In2GaN3 [P3m1, No. 156]
functional: PET-OMAD-S (machine-learned potential)
atomic volume: 14.1 Å^3/atom

TiMoN2 [P-6m2, No. 187], (0001)-plane biaxial strain: -1%
functional: PET-MAD-S 1.6 (machine-learned potential)
atomic volume: 9.8 Å^3/atom

In2SbAs [P-4m2, No. 115]
functional: revPBE+D3(BJ)
atomic volume: 31.4 Å^3/atom

WTaS3Se [Cm]
functional: PBE+D3(BJ)
atomic volume: 18.5 Å^3/atom

PaIr3 [Pm-3m, No. 221], (001)-plane biaxial strain: +2.4%
functional: optB86b-vdW
atomic volume: 17.3 Å^3/atom
experiment: unstrained PaIr3 (Pm-3m): volume 16.57 Å³/atom (diffraction)

TaNbN2 [P-6m2], +3% biaxial strain in the (11-20) plane
functional: r²SCAN+D3(BJ)-ATM
atomic volume: 11.0 Å^3/atom

BiSbTe3 [P2_1/m, No. 11]
functional: DFT-LDA
atomic volume: 32.4 Å^3/atom

zinc telluride, (001)-plane biaxial strain: +2.4%
functional: revPBE+D3(BJ)
atomic volume: 28.0 Å^3/atom
experiment: unstrained ZnTe (F-43m): volume 28.22 Å³/atom (diffraction)

TaVS5 [Pm]
functional: GGA-PBE
atomic volume: 22.2 Å^3/atom

W [Im-3m]
functional: DFT-LDA
atomic volume: 15.4 Å^3/atom
experiment: volume 15.85 Å³/atom (diffraction)

Zn2SeTe [P3m1, No. 156]
functional: Stillinger-Weber (force field)
atomic volume: 25.6 Å^3/atom

α-quartz SiO2 [P3221], -3.6% uniaxial strain along [0001]
functional: non-SCC DFTB (tight binding)
atomic volume: 11.9 Å^3/atom
experiment: unstrained SiO2 (P3221): volume 12.56 Å³/atom (298 K, diffraction)